| Crystal | Symmetry | System | experiment | Method | Result |
|---|---|---|---|---|---|
| orthorhombic Co$_3$Ni$_{13}$ | Amm2, orthorhombic | - | - | r2SCAN meta-GGA | E$_f$ 0.03 eV per atom |
| monoclinic Mg$_2$Nb$_2$O$_7$ (021) surface | C2/m, monoclinic | - | - | r2SCAN meta-GGA | surface formation energy 0.78 J m⁻² |
| chalcopyrite InLiTe$_2$ | - | - | - | HSE06 hybrid DFT | volume 33.1 A^3/atom |
| tetragonal Pd$_2$Zr (001) surface | I4/mmm, tetragonal | - | - | r2SCAN+rVV10 | workfunction 4.59 eV |
| tetragonal Ga$_2$Te$_5$ | I4/m, tetragonal | - | Ga2Te5 (I4/m): smallest direct gap 1.36 eV (film, optical absorption corrected for scattering) | HSE06 hybrid DFT | calculated smallest direct gap 1.55 eV; calculated band gap including spin-orbit coupling 1.44 eV |
| cubic Cr$_3$IrN (310) surface | Pm$\bar{3}$m, cubic | - | - | r2SCAN meta-GGA | workfunction 4.09 eV |
| Li2LaNb2O7 | I4/mmm | - | - | r2SCAN meta-GGA | E$_f$ -2.97 eV per atom |
| BeCdGe2P4 | I-4 | (121) surface | - | r2SCAN+rVV10 | surface formation energy 0.99 J m⁻² |